DFT results

Task: estimate the LDA result for Bi$_{2}$Ga$_{5}$PSb$_{2}$ (space group R3m).
Answer: average volume per atom 27.2 Å³/atom

Task: estimate the LAK result for ordered PbGe$_{0.4}$Si$_{0.6}$ (space group R3m).
Answer: electronic density of states near the Fermi level (within about 0.2 eV) 0.421 states/eV per atom

Task: estimate the AM05 result for Al$_{5}$As$_{3}$N$_{2}$ (space group Cm) (remark: doubtful: it includes the strain energy of another functional's geometry).
Answer: enthalpy of formation -0.55 eV per atom

Task: estimate the OFR2 result for LuNa$_{3}$O$_{3}$ (space group Pm-3m).
Answer: enthalpy of formation -2.15 eV per atom

Task: estimate the PBEsol result for LaOs$_{2}$Si$_{2}$ (space group I4/mmm).
Answer: out-of-plane (c-axis) ρλ product 9.081 10⁻¹⁶ Ω m²

Task: estimate the HISS result for RhAgCu4 (space group F-43m).
Answer: average volume per atom 13.1 Å³/atom

Q: What does TASK give for PRbSn (space group P3m1)?
A: The calculated bandgap is 1.78 eV.

Task: estimate the r2SCAN result for Rb2AuCl (space group R-3m).
Answer: electron effective mass 0.45 m_e

Q: What does MGGAC give for Cd$_{2}$CsP$_{2}$Rb (space group P4mm)?
A: The electron effective mass is 0.30 m_e.

Q: What does BLYP give for Cu$_{2}$SrTe$_{2}$ (space group I4/mmm) (under uniaxial strain of +2.4% in the [100] direction) (remark: without LO-TO splitting)?
A: The top zone-centre optical mode is 123 cm-1.

As measured, CdP2 (P43212) has a highest zone-centre phonon of 465.7 cm⁻¹ (single crystal, infrared reflectance).
Q: What does PET-OMAD-S (machine-learned potential) give for alpha-CdP$_{2}$ (remark: without LO-TO splitting)?
A: The top zone-centre optical mode is 458 cm-1.

Task: estimate the PET-OMat-S (machine-learned potential) result for LaTi2In3 (space group P4/mmm) (remark: doubtful: the cell is unstable against strain in DFT).
Answer: c$_{11}$ 57.77 GPa, c$_{12}$ 84.81 GPa, c$_{13}$ 53.18 GPa, c$_{33}$ 102.9 GPa and c$_{44}$ 47.63 GPa

Q: What does M06-HF give for MgS$_{2}$Se$_{2}$Zn$_{3}$ (space group R3m) (under uniaxial strain of -0.5% in the [0001] direction)?
A: The calculated smallest direct gap is 7.773 eV.

Task: estimate the PBEsol result for AlAs$_{3}$In$_{5}$N$_{3}$ (space group P3m1).
Answer: average volume per atom 20.4 Å³/atom

Q: What does LDA give for AlBN$_{2}$ (space group Cm) ((001) plane strained biaxially by +1.5%)?
A: The calculated bandgap is 2.88 eV.

Task: estimate the r2SCAN result for PbZn3S3Te (space group P3m1) (on the lattice of HgZn3S3Te).
Answer: mean nearest-neighbour (NN) spacing 2.381 Å and average of the 4 shortest interatomic distances from the Pb site 2.748 Å

Q: What does HSE12s give for Ir$_{5}$Pt (space group Cmmm) ((001) plane strained biaxially by +1%)?
A: The average volume per atom is 14.2 Å³/atom.

Task: estimate the HSE06 result for Ga$_{2}$GeTe (space group I-42d).
Answer: calculated bandgap 1.03 eV

Q: What does r2SCAN give for ordered TaAs$_{0.5}$P$_{0.5}$ (space group Pmc2$_{1}$)?
A: The electron-phonon resistivity at 300 K is 50.8 μΩ cm.

Task: estimate the HSE06 result for BAl3P3As (space group Pm) (remark: without LO-TO splitting).
Answer: top zone-centre optical mode 637 cm-1

Task: estimate the HSE06 result for C$_{3}$NbTa$_{2}$V$_{3}$ (space group P3m1) (remark: doubtful: it includes the strain energy of another functional's geometry).
Answer: enthalpy of formation -0.63 eV per atom

Task: estimate the PBEsol result for Ga$_{3}$Mg$_{2}$Ni (space group Pmm2).
Answer: enthalpy of formation -0.20 eV per atom

Task: estimate the PET-OMat-S (machine-learned potential) result for HISTl$_{2}$ (space group P4mm).
Answer: average volume per atom 31.9 Å³/atom

Q: What does MACE-MPA-0 (machine-learned potential) give for WC-type HfS?
A: The average volume per atom is 17.2 Å³/atom.

Q: What does HSE06 give for Ti2N2O (space group Cmc21)?
A: The compression modulus is 112 GPa.

Task: estimate the TM result for BiO$_{2}$Sc$_{2}$ (space group I4/mmm).
Answer: enthalpy of formation -2.63 eV per atom

Q: What does HSE06 give for AgCu$_{2}$ (space group I4/mcm) (remark: doubtful: it includes the strain energy of another functional's geometry)?
A: The enthalpy of formation is 0.36 eV per atom.

Q: What does r2SCAN give for AgSrZn (space group P4/nmm) (in the SrPtZn lattice)?
A: The electronic density of states near the Fermi level (within about 0.2 eV) is 0.563 states/eV per atom, the isotropically averaged Drude plasma energy is 5.022 eV, the Drude ħω_p (ab-plane component) is 5.738 eV, the unscreened plasma frequency along c is 3.134 eV, the bulk resistivity × MFP, directional mean is 14.14 10⁻¹⁶ Ω m² and the basal-plane ρλ is 11.20 10⁻¹⁶ Ω m².

Q: What does rVV10 give for As$_{2}$Pb$_{2}$STe$_{4}$ (space group R3m)?
A: The Hill-averaged shear modulus G$_{H}$ is 10.93 GPa, the VRH Young's modulus is 29.72 GPa, the c$_{11}$ is 64.46 GPa, the c$_{12}$ is 26.39 GPa and the c$_{13}$ is 24.38 GPa.

Q: What does BLYP give for Al$_{2}$GaN$_{4}$Sc (space group Pmm2)?
A: The calculated smallest direct gap is 2.874 eV.

Task: estimate the r2SCAN result for ordered Cd$_{0.6}$Zn$_{0.4}$Te (space group R3m).
Answer: lowest zone-centre optic mode frequency (negative when imaginary) 22.49 cm-1

Task: estimate the r2SCAN result for BaPdZn2Sn (space group Imm2) (at 2 GPa) (remark: without LO-TO splitting).
Answer: top zone-centre optical mode 185 cm-1